First-principles data

formula  symmetry  theory  cell volume per atom [A^3/atom]  lab value
CaCuICl2  P-3m1  r2SCAN+rVV10  27.1  -
ordered Na0.5Li0.5CoS2  P-3m1  r2SCANh  15.1  -
RbAc2CuTeS3  Cmcm  r2SCAN meta-GGA  31.8  -
La3Ir2HgC2  Pmmm  r2SCAN+rVV10  21.4  -
Zn2Al2O5  P21  r2SCAN meta-GGA  12.3  -
Na2PdAs2  Cmcm  r2SCAN meta-GGA  22.8  -
C14 MgZn2  -  DFT-LDA  15.2  volume 16.23 Å³/atom (diffraction)
MgRhH  I4/mmm  r2SCAN+rVV10  10.9  -
La8Pt3Au3  R32  r2SCAN meta-GGA  29.1  -
CsZn4Sb3  R-3c  r2SCAN meta-GGA  28.1  -
W2ReTcB2  Cm  r2SCAN meta-GGA  11.8  -
CaAcBC2  P21/m  r2SCAN meta-GGA  17.7  -
Ba2CuO4  I4/mmm  r2SCAN meta-GGA  14.8  -
Li3TlHgTe3  Pmm2  r2SCAN+rVV10  27.5  -
MgZnO2  Pna21  r2SCAN meta-GGA  11.8  -
CaOs2Si2  I4/mmm  r2SCAN+rVV10  16.8  -